Crystal  Space group  System  Method  Result  measured
BiSbSeTe<sub>2</sub>  R3m, rhombohedral  -  r2SCAN+D3(BJ)  a-axis length 4.253 Å; c lattice constant 60.83 Å; density ρ 6.951 g cm⁻³; avg. NN distance r<sub>NN</sub> 2.998 Å  -
C<sub>3</sub>Nb<sub>2</sub>Ta<sub>2</sub>Ti<sub>2</sub>  C2/m, monoclinic  +0.75% uniaxial strain along [100]  DFT (r2SCAN)  a-axis length 11.02 Å; unit-cell edge length b 3.122 Å; c lattice constant 7.457 Å; density ρ 9.134 g cm⁻³; avg. NN distance r<sub>NN</sub> 2.151 Å; minimum first-shell coordination distance d<sub>min</sub> of C 2.142 Å  -
potassium trisulfide (K<sub>2</sub>S<sub>3</sub>)  Cmc2<sub>1</sub>, orthorhombic  +2.4% uniaxial strain along [100]  DFT (PBEsol)  a-axis length 7.340 Å; unit-cell edge length b 9.900 Å; c lattice constant 7.271 Å; density ρ 2.192 g cm⁻³; avg. NN distance r<sub>NN</sub> 2.507 Å; minimum first-shell coordination distance d<sub>min</sub> of K 3.078 Å  K2S3 (Cmc21): a = 7.309, b = 9.914, c = 7.473 Å (diffraction, on the paper's own axes); unstrained K2S3 (Cmc21): density = 2.146 g/cm³ (X-ray density)
B<sub>2</sub>O<sub>6</sub>SnTi  R-3, rhombohedral  -  DFT (r2SCAN)  a-axis length 4.905 Å; c lattice constant 16.05 Å; density ρ 4.233 g cm⁻³; avg. NN distance r<sub>NN</sub> 1.550 Å  -
AuC<sub>2</sub>GeHf<sub>4</sub>  P-6m2, hexagonal  +1.5% biaxial strain in the (0001) plane  DFT (r2SCAN)  a-axis length 3.342 Å; c lattice constant 13.58 Å; density ρ 12.73 g cm⁻³; avg. NN distance r<sub>NN</sub> 2.443 Å; minimum first-shell coordination distance d<sub>min</sub> of C 2.286 Å; d<sub>max</sub> from C to its first coordination shell 2.317 Å  -
TiTa3B4  Pmm2  -  DFT (r2SCAN)  a-axis length 3.127 Å; unit-cell edge length b 3.270 Å; c lattice constant 8.663 Å; density ρ 11.88 g cm⁻³; avg. NN distance r<sub>NN</sub> 2.126 Å  -
Ga7N2P5  I-4m2  -  DFT (r2SCAN)  a-axis length 3.682 Å; c lattice constant 35.92 Å; density ρ 4.575 g cm⁻³; avg. NN distance r<sub>NN</sub> 2.216 Å; minimum first-shell coordination distance d<sub>min</sub> of N 2.084 Å; d<sub>max</sub> from N to its first coordination shell 2.084 Å  -
RuTa<sub>3</sub>  P4/mmm, tetragonal  +0.75% biaxial strain in the (001) plane  DFT (r2SCAN)  a-axis length 3.228 Å; c lattice constant 6.523 Å; density ρ 15.73 g cm⁻³; avg. NN distance r<sub>NN</sub> 2.792 Å; minimum first-shell coordination distance d<sub>min</sub> of Ta 2.779 Å; d<sub>max</sub> from Ta to its first coordination shell 3.354 Å  -
Hg3SiS2F6  P-3m1  -  HSE06+D3  a-axis length 7.352 Å; c lattice constant 4.635 Å; density ρ 6.185 g cm⁻³; avg. NN distance r<sub>NN</sub> 1.972 Å  Hg3SiS2F6 (α, orthorhombic): density = 6.607 g/cm³ (calculated from X-ray cell)
Al<sub>3</sub>GaInN<sub>7</sub>Y<sub>2</sub>  Cm, monoclinic  -  DFT (r2SCAN)  a-axis length 14.58 Å; unit-cell edge length b 3.334 Å; c lattice constant 8.109 Å; density ρ 4.874 g cm⁻³; avg. NN distance r<sub>NN</sub> 1.971 Å; ∠(a, c) of the conventional cell 110.6 °  -
S<sub>4</sub>Te<sub>2</sub>VZr<sub>2</sub>  Cm, monoclinic  -  r2SCAN+D3(BJ)  a-axis length 14.13 Å; unit-cell edge length b 3.614 Å; c lattice constant 9.469 Å; density ρ 4.551 g cm⁻³; avg. NN distance r<sub>NN</sub> 2.550 Å; ∠(a, c) of the conventional cell 111.4 °  -
Se<sub>3</sub>TeZr<sub>2</sub>  C2/m, monoclinic  +1.5% uniaxial strain along [010]  HSE06+D3  a-axis length 14.59 Å; unit-cell edge length b 3.893 Å; c lattice constant 13.18 Å; density ρ 5.455 g cm⁻³; avg. NN distance r<sub>NN</sub> 2.703 Å; minimum first-shell coordination distance d<sub>min</sub> of Te 2.892 Å  -
Ag<sub>3</sub>CuLaSi<sub>2</sub>  Amm2, orthorhombic  -  DFT (r2SCAN)  a-axis length 4.202 Å; unit-cell edge length b 4.316 Å; c lattice constant 14.08 Å; density ρ 7.572 g cm⁻³; avg. NN distance r<sub>NN</sub> 2.591 Å; minimum first-shell coordination distance d<sub>min</sub> of Ag 2.525 Å  -
Gd<sub>2</sub>InNi<sub>2</sub>  P4/mbm, tetragonal  -  DFT (PBEsol)  a-axis length 7.332 Å; c lattice constant 3.624 Å; density ρ 9.319 g cm⁻³; avg. NN distance r<sub>NN</sub> 2.697 Å  -
Co<sub>4</sub>Mo<sub>3</sub>Ni<sub>5</sub>  P4/mmm, tetragonal  -0.75% uniaxial strain along [110]  DFT (r2SCAN)  a-axis length 3.545 Å; c lattice constant 10.93 Å; density ρ 9.880 g cm⁻³; avg. NN distance r<sub>NN</sub> 2.493 Å; minimum first-shell coordination distance d<sub>min</sub> of Ni 2.496 Å; d<sub>max</sub> from Ni to its first coordination shell 2.596 Å  -
O<sub>6</sub>PbSrTi<sub>2</sub>  P4/mmm, tetragonal  -  DFT (r2SCAN)  a-axis length 3.925 Å; c lattice constant 7.858 Å; density ρ 6.673 g cm⁻³; avg. NN distance r<sub>NN</sub> 2.121 Å; minimum first-shell coordination distance d<sub>min</sub> of O 1.952 Å; d<sub>max</sub> from O to its first coordination shell 1.977 Å  -